DFT results

Co2AlSi (Fm-3m), -0.8% biaxial strain in the (110) plane by MACE-MPA-0 (machine-learned potential) => atomic volume 11 Å3/atom
Al5RuTi2 (Cmmm) by rev-vdW-DF2 => atomic volume 15 Å3/atom
WO3 (Pnma) by DFT (PBEsol) => atomic volume 13 Å3/atom; vs experiment: WO3 (P21/c): volume = 13.24 Å³/atom (diffraction)
Sn2Bi2Te4S (Cm) by r2SCAN meta-GGA => atomic volume 34 Å3/atom